Calculated properties

Sb1 Sn1 Te4 Y1, two-dimensional structure, in the unit cell of SnBiSbTe₄ by HSE03 → calculated minimum direct band gap 0.798 eV
Ge1 O8 Si2 Sn1 (space group Cmmm, #65) by HSE06@PBE → calculated minimum direct band gap 4.464 eV
Ge1 Hf1 O4 (space group P4̄m2, #115) by GW (G0W0 from LDA) → calculated minimum direct band gap 2.141 eV
Ba2 O9 Pb1 Sn3 (space group P4/mmm, #123) by mBJ → calculated minimum direct band gap 3.303 eV
O3 Sn1 Zn1 (space group R32, #155), biaxially strained by +1.2% in the (0001) plane by HSE06@PBE → calculated minimum direct band gap 2.742 eV [experimental value: unstrained O3 Sn1 Zn1 (R-3): optical gap = 3.7 eV (at an unstated temperature, by optical absorption)]
Hf1 O4 Zr1 (space group Pc, #7), biaxially strained by -1.5% in the (001) plane by DFT-PBE → calculated minimum direct band gap 4.087 eV
Cd1 S2 Zn1 (space group P3m1, #156), in the unit cell of CdZnSe₂ by DFT (LDA) → calculated minimum direct band gap 0.929 eV
CuAu-ordered AlGaN₂ by HSE06@PBE → calculated minimum direct band gap 4.367 eV
Pb1 S1 Se1 Zn1 (space group P3m1, #156), [11̄00] axis strained uniaxially by -1.5% by PBE+D3(BJ) → calculated minimum direct band gap 0.348 eV
alpha-MnSO₄, alternating spin-up and spin-down (001) planes by AM05 → calculated minimum direct band gap 2.261 eV
BC2P (space group Pmm2) by HSE06@PBE → calculated minimum direct band gap 1.708 eV
rutile SnO2 (space group P42/mnm), -2% biaxial strain in the (110) plane by HSEsol → calculated minimum direct band gap 3.193 eV [experimental value: unstrained SnO2 (P42/mnm): band gap = 3.6 eV (bulk)]